## Rb2PBr5 (I4mm)
PBEsol+D3(BJ) results
lowest optical phonon at the zone centre (negative if imaginary): 22.08 cm⁻¹

## FeB-type MnB (Pnma), +2% (100) biaxial strain
HSE06 results
remark: doubtful: it relaxed to a cell whose proportions differ from the given one's by over 8%
density of states within about 0.2 eV of the Fermi level: 0.270 states/eV per atom
spin polarisation near the Fermi level: -30.40 %
largest spin moment on one atom: 3.423 μB
energy relative to the unstrained cell: 9.022 meV/atom
mean in-plane stress, positive in tension: 7.422 GPa

## bcc Mo, +0.8% (110) biaxial strain
HSE06 results
computed band gap: 0.0 eV
measured: unstrained Mo (Im-3m): band gap 0 eV (a metal, no gap)

## NbMo (Fd-3m)
HSE06 results
computed band gap: 0.0 eV

## BaTeO3 (P2_1/m)
LDA results
computed band gap: 2.7 eV
measured: optical gap 3.8 eV (from a Tauc plot for direct transitions, at an unstated temperature, by diffuse reflectance, on a powder)

## Li2NaCsSe2 (P4mm)
GGA-PBEsol results
bulk modulus: 21 GPa

## antiperovskite Ca3NBi (Pm-3m), at 0.5 GPa
PET-OMAD-S (machine-learned potential) results
mean lattice thermal conductivity at 300 K: 4.342 W/(m K)
mean lattice thermal conductivity at 300 K with a single isotope of each element: 4.391 W/(m K)

## Ta4CN (I-4m2)
GGA-PBEsol results
remark: doubtful
resistivity from phonons at 300 K (in the basal plane): 78.01 μΩ cm
resistivity from phonons at 300 K (along c): 239.6 μΩ cm
electron-phonon coupling constant λ: 1.251
electrons' mean free path at 300 K: 1.343 nm

## Y2H2ClI3 (P3m1)
LDA results
volume: 23 Å³ per atom

## Ni2TaMg (Fm-3m)
BEEF-vdW results
volume: 14 Å³ per atom

## AlScBi2O6 (R3), -0.75% (0001) biaxial strain
r²SCAN results
lowest optical phonon at the zone centre (negative if imaginary): 77.77 cm⁻¹
mean electronic relative permittivity: 5.531
long-wavelength refractive index (mean over directions): 2.352
birefringence (extraordinary less ordinary index): -0.060

## L12 Pd3Cr (Pm-3m), -1% axial strain in the [001] direction
GGA-PBEsol results
density of states within about 0.4 eV of the Fermi level: 1.151 states/eV per atom
highest zone-centre vibration of the computed cell: 261.0 cm⁻¹
largest spin moment on one atom: 3.013 μB
energy relative to the unstrained cell: 0.550 meV/atom
uniaxial stress, positive in tension: -1.268 GPa

## Y4La (I4/m)
GGA-PBEsol results
phonon-limited resistivity at 300 K: 81 μΩ cm

## SnCdNa2Se4 (I-4), using the Na2CdSnS4 cell parameters
r²SCAN results
mean distance to the nearest neighbour: 2.554 Å
mean distance from the Se site to its 4 nearest neighbours: 2.620 Å

## LaOBr (P4/nmm), at 1.5 GPa
M06-2X results
computed band gap: 7.8 eV
measured: LaOBr (P4/nmm) at ambient pressure: optical gap 5.35 eV (powder, diffuse reflectance edge)

## Hg3Cd3Se2Te4 (Cm), +1.2% axial strain in the [010] direction
GGA-PBEsol results
energy relative to the unstrained cell: 0.563 meV/atom
uniaxial stress, positive in tension: 0.441 GPa

## CsRb2InCl4 (P2/m)
SCAN+rVV10 results
electron effective mass: 0.71 electron masses

## ilmenite SnCdO3, +1.5% axial strain in the [11-20] direction
OFR2 results
computed smallest direct gap: 1.208 eV
measured: unstrained SnCdO3 (ilmenite, R-3): band gap 3.07 eV

## Al4CdAs4Te (R3m)
PET-OMAD-S (machine-learned potential) results
remark: without LO-TO splitting
highest zone-center phonon: 359 cm⁻¹

## PtLaCa (Cmcm)
vdW-DF-cx results
density of states within about 0.2 eV of the Fermi level: 0.821 states/eV per atom

## Cu2PdFe (P4mm), +1% axial strain in the [100] direction
MACE-MPA-0 (machine-learned potential) results
volume: 13 Å³ per atom

## InOsBa2O6 (Fm-3m)
r²SCAN results
remark: not the ground state
density: 8.031 g/cm³
mean distance to the nearest neighbour: 2.177 Å
lattice constant a: 8.237 Å
mean distance from the Os site to its 6 nearest neighbours: 1.971 Å
measured: a = 8.224 Å (295 K, powder X-ray diffraction)

## Ga2InZn3Pd3Rh3 (Cmm2), at 8 GPa
HSE06 results
lowest optical phonon at the zone centre (negative if imaginary): 74.18 cm⁻¹

## cubic MnZrF6 (Fm-3m)
r²SCAN results
largest spin moment on one atom: 4.444 μB